According to rev-vdW-DF2, Ba2Zn [I4/mmm] has a volume of 41 Å³/atom.
At the DFT (r2SCAN) level, monoclinic Ni5Os2(31-2) [C2/c] (NSP calculation) shows a WF of 5.1 eV.
At the HSE06, on the structure from r2SCAN+U, of the electrons alone, at long wavelengths level, Rb2V3O8 [P4bm] shows a refr. index of 1.762 and a Δn of 0.198.
At the DFT (r2SCAN) level, cubic BaPo [Fm-3m] shows a volumetric mass density of 6.16 g/cm3, an energy relative to the most stable decomposition products of -282 meV atom⁻¹ and a cohesive energy Ec of 3.99 eV per atom. In experiments on it, the density is 6.3 g/cm³ (halite type).
According to r2SCAN+rVV10, the (10-12) surface of Sc3N2S [P-3m1] has a WF of 2.5 eV.
At the DD-r2SCANH level, tetragonal HoVO4 [I4_1/a] (remark: 4f levels left out) shows a calculated electronic band gap of 5.0 eV. As measured, HoVO4 (I41/amd) has a band gap of 3.79 eV (optical absorption).
According to Eliashberg theory (on r2SCAN's linear response, with PBEsol's spin-orbit correction), SnP [I4mm] has a λep⟨(ħω)²⟩ in r²SCAN, including any correction for spin–orbit coupling of 190 meV² and an ω_log (r2SCAN, with any SOC correction) of 18.2 meV.
According to r2SCAN+rVV10, rhombohedral Rh2Sn3S3 [R-3] has a max. principal κL (300 K, BTE, r2SCAN) of 10.83 W m-1 K-1.